According to r²SCAN+rVV10, K4SiSe4 (space group P42/nmc) has a volume of 31.3 Å³/atom.
According to r²SCAN, HfTi5N6 (space group C2/m) has a bulk modulus of 284 GPa.
According to r²SCAN, Y2AsSe (space group P4/mmm) has an energy of formation of -1.97 eV/atom.
At the r²SCAN+rVV10 level, Na2LaCu2Te4 (space group C2/m) shows a net moment of 0.00 μB/atom.
According to r²SCAN, the (30-32) face of TaRhGa (space group P-62m) has a surface energy of 2.14 J/m2.
According to HSE, Hg5In2S8 (space group I-4m2) has a theoretical band gap of 1.30 eV.
According to the study of doping limits (r²SCAN, against HSE06's band edges), SrSnS3 (space group Pnma) has a n-type doping limit below the conduction-band bottom of -0.222 eV and a p-type doping limit above the valence-band top of 0.36 eV.
At the r²SCAN+rVV10 level, MgZn3Te4 (space group Pmn21) shows a volume of 29.5 Å³/atom.
According to r²SCAN+rVV10, neutral V_Sc in double perovskite Sr2ScSbO6 (space group P21/c) has a change of the net moment by a vacancy of 1 μB.
According to r²SCAN, V32N3 (space group P2/m) has an energy of formation of -0.29 eV/atom.
At the r²SCAN level, the (110) surface of HfRuBi (space group F-43m) shows a surface energy of 1.31 J/m2.
According to r²SCAN, ZrPd6Bi (space group Fm-3m) has a net moment of 0.00 μB/atom.
At the GGA-PBEsol level, ZrPdSi (space group Pnma) shows an energy of formation of -1.09 eV/atom.
At the GGA-PBEsol level, PtGa (space group P63/mmc) shows a shear modulus of 41 GPa and a Young's modulus of 114 GPa.
At the r²SCAN, against HSE06's band edges level, Cu_Mg in Mg2GeO4 (magnesium orthogermanate) (space group Pnma) shows a defect's donor level, below the conduction-band bottom of 3.58 eV, a defect's acceptor level, above the valence-band top of 4.20 eV and a defect's deepest level, from the nearer band edge of 1.90 eV.
At the HSE06+D3 level, SrTe3O8 (space group P42/m) shows an energy of formation of -1.49 eV/atom.
At the the study of adsorption in the RPA (on RPBE's orbitals and structures) level, the (111) face of face-centered cubic elemental ruthenium shows an energy of CO on one atom less that at its best other site, in the RPA of -0.14 eV.
At the the study of a defect (r²SCAN, against HSE06's band edges) level, As on S's site in Cu2CdGeSe2S2 (space group C2) shows a defect's formation energy in mid-gap, under the growth that favours it of 1.07 eV.
At the r²SCAN+D4 level, the (0001) face of AlGePo (space group R-3m) shows an ionization energy of 4.67 eV.
According to r²SCAN, H_i in Ru7B3 (space group P63mc) has a binding energy of one added H atom of -0.29 eV, a volume that one added H atom takes up of 2.1 Å³ and a change of the cell's net moment with one H atom added of 0.00 μB.
At the r²SCAN level, MnGa2 (space group P4/mmm) shows a bulk modulus of 78 GPa.
At the r²SCAN+rVV10 level, the (100) surface of rock-salt ScBi (space group Fm-3m) shows a surface energy of 0.68 J/m2.
According to band alignment in G0W0 (on r²SCAN's bands), the (10-14) surface of dolomite-type SrSn(BO3)2 (space group R-3) (remark: about 0.9 eV more on a face of like energy) has an ionisation energy by G0W0 of 8.78 eV and an electron affinity by G0W0 at the most stable face of 1.77 eV.
At the r²SCAN level, La3BCCl3 (space group P21/m) shows a volume of 22.0 Å³/atom. In experiments on La3BCCl3 (P21/m), the volume is 22.15 Å³/atom (diffraction).